Cr3Si-type V3Ge by DFT (PBE) -> bulk modulus 185 GPa; vs measured: bulk modulus 168 GPa
BiVO2(SeO3)2 (#14) by vdW-DF-cx -> cell volume per atom 14 Å³ per atom; vs measured: volume 13.71 Å³/atom (293 K, diffraction)
CeRhIn5 (#123) by PBEsol, at 300 K with vibrations, on the crystal relaxed again in that -> cell volume per atom 23 Å³ per atom
Mn3O4 (I41/amd) by HSEsol -> elastic constant C33 181 GPa, elastic constant C44 56.9 GPa, elastic constant C66 27.3 GPa
sanmartinite (ZnWO4) by AM05 -> cell parameter a 4.679 Å, b 5.738 Å, c lattice constant 4.911 Å, β 90.81 °; vs measured: a = 4.684, b = 5.71, c = 4.922 Å (monoclinic wolframite, powder, diffraction, on the paper's own axes)
Cu2MnAl Heusler alloy (#225) by MS2 -> E_form -0.2 eV/atom
LaSbS2Br2 (#14) by revPBE+D3 -> calculated band gap 2.1 eV
Nb3Au (#223) by PBE+D3 -> net magnetic moment μ 0.0 μB/atom
chalcopyrite ZnSiP2 (I-42d) by r2SCAN+rVV10 -> elastic constant C33 150 GPa, elastic constant C44 77.8 GPa, elastic constant C66 75.5 GPa
rock-salt VO (Fm-3m) by DFT (PBEsol) -> cell volume per atom 9 Å³ per atom; vs measured: volume 8.57 Å³/atom (diffraction)
ZnAs2 (#14) by vdW-DF2 -> E_form -0.2 eV/atom; vs measured: formation enthalpy -73.61 kJ/mol, or -0.2543 eV/atom (emf of a molten-salt cell)
kesterite-type Cu2ZnSnS4, based on the r2SCAN crystal structure by B3LYP -> calculated E_g (direct) 1.57 eV
Ti2GeC MAX phase (#194) by r2SCANh -> bulk modulus 172 GPa; vs measured: bulk modulus 211 GPa (298 K, compression)
Na2Mg(CO3)2 (#148) by LAK -> E_form -2.1 eV/atom
vacancy-ordered double perovskite Cs2SnBr6 (#225) by optB88-vdW -> cell parameter a 10.838 Å; vs measured: a = 10.826 Å (cubic vacancy-ordered perovskite, powder XRD)
Tl3TaS4 (#217) by HSE06 hybrid DFT -> cell parameter a 7.805 Å; vs measured: a = 7.67 Å (diffraction)